Within optB88-vdW, trigonal Sc₂InN₃ (space group P3̄m1) is found to have a formation energy of -1.58 eV per atom.
Within PET-OMAD-S (machine-learned potential), defect chalcopyrite HgAl₂Se₄ (space group I4̄) is found to have a formation energy of -0.67 eV per atom.
tetragonal TaGeSi (space group P4/nmm) was studied in DFT (PBEsol), where its formation energy equals -0.38 eV per atom.
Within MACE-MPA-0 (machine-learned potential), orthorhombic MoAg (space group Pmma) is found to have a formation energy of 0.47 eV per atom.
Within MACE-MPA-0 (machine-learned potential), TiVC2 (space group P4/mmm) is found to have a formation energy of -0.71 eV per atom.
Within DFT-LDA, hafnon (hafnium(IV) silicate) is found to have a formation energy of -3.64 eV per atom. When it is measured, the formation enthalpy is -2050 kJ/mol (powder, 298 K, drop solution calorimetry).
BeCdSSe (space group P3m1) was studied in DFT (PBEsol), where its formation energy equals -0.58 eV per atom.
tetragonal TiInN₂ (space group P4/nmm) (2 + 2 superlattice) was studied in DFT (PBE), where its formation energy equals -0.58 eV per atom.